Calculated properties

- Co2PtNi9 (P4/mmm): EAM (force field) lowest optical-branch frequency at the BZ center (negative for an imaginary mode) 89.54 cm⁻¹
- Cu1 Hf2 La1 O6 (P4/mmm): revPBE (remark: doubtful: it includes the strain energy of another functional's geometry) ΔE_f -2.73 eV/atom
- tetragonal Ruddlesden-Popper Sr3Hf2O7 (I4/mmm): RPBE m_e* 0.50 m₀
- AlPO4 (I-4): GGA-PBEsol unit-cell edge length a 5.051 angstrom, unit-cell parameter c 7.417 angstrom, ρ 2.140 g/cm³; vs expt.: AlPO4 (berlinite (trigonal), P3121): density 2.62 g/cm³ (from lattice parameters)
- Hg1 S2 Se1 Zn2 (P3m1): PET-OMat-S (machine-learned potential) (remark: without LO-TO splitting) maximum zone-center phonon frequency (no LO-TO splitting) 306 cm⁻¹
- 4H-SiC, +2% uniaxial strain along [11-20]: GGA-PBEsol cell volume per atom 10.5 Å^3/atom; vs expt.: unstrained SiC (51-layer polytype, R3m): volume 10.34 Å³/atom (diffraction)
- Al7 Ni1 (I4/mmm), +1.2% biaxial strain in the (001) plane: GGA-PBEsol cell volume per atom 15.2 Å^3/atom
- alpha-GaPO4 (P3121), +1.5% biaxial strain in the (0001) plane, other dimensions held: GGA-PBE average nearest-neighbor distance 1.597 angstrom, minimum first-shell coordination distance d_min of P 1.547 angstrom, maximum distance from P to its first-shell neighbors 1.548 angstrom